Calculated properties

| compound | symmetry | system | measured | theory | remark | result |
|---|---|---|---|---|---|---|
| monoclinic Sn4S2TeSe | Pm, monoclinic | - | - | optB88-vdW | doubtful: the k-points may have missed a band edge, or a crossing of bands | electron effective mass m* 0.34 m₀ |
| orthorhombic Sr-Pd-Ga compound SrPdGa3 | Cmcm, orthorhombic | - | - | r²SCAN | - | d_max from Pd to its first coordination shell 2.562 Å |
| orthorhombic CsSnClI2 | Pmmm, orthorhombic | - | - | GGA-PBEsol | - | electron effective mass m* 0.78 m₀ |
| Mo4Se5S3 | Cm | +1% uniaxial strain along [010], other dimensions held | - | GFN1-xTB (tight binding) | - | hole eff. mass (directional harmonic avg.) 1.258 m₀; energy difference ΔE with respect to the unstrained lattice 0.801 meV/atom; applied uniaxial stress (σ > 0 for tension) 1.311 GPa |
| MgZnO2 | P3m1 | at 10 GPa | MgZnO2 (alloy, P63mc): band gap 4.5 eV (film) | GW (G0W0 from PBE) | - | calculated direct band gap 3.741 eV |
| orthorhombic ordered PdGe0.5Si0.5 | Pmm2, orthorhombic | - | - | WC | - | calculated band gap 0.00 eV |
| tetragonal CdSnGe2O4 | I4mm, tetragonal | in the MgSnGe2O4 lattice | - | HSE | - | calculated band gap 0.71 eV |
| trigonal Zr2S2SeTe | P3m1, trigonal | - | - | PBE+D3(BJ) | - | ρ_calc 5.118 g/cm^3; mean distance to the closest neighbouring atom 2.631 Å; unit cell dimension a 3.722 Å; lattice parameter c 12.26 Å; ⟨d⟩ from the Zr site to its 6 NNs 2.676 Å |
| cubic InAlO3 (indium aluminum oxide) | Pm-3m, cubic | - | - | GGA-PBEsol | - | E_f -1.92 eV atom⁻¹ |
| rhombohedral Y-Fe compound YFe3 | R-3m, rhombohedral | under biaxial strain of -2% in the (0001) plane | - | PET-OMat-S (machine-learned potential) | - | volume 14.6 Å3/atom |
| rhombohedral ordered AlP0.5As0.5 | R3m, rhombohedral | - | - | GGA-PBEsol | - | volume 22.1 Å3/atom |
| orthorhombic W-Mo compound W5Mo2 | Fmmm, orthorhombic | - | - | MACE-MPA-0 (machine-learned potential) | - | volume 15.9 Å3/atom |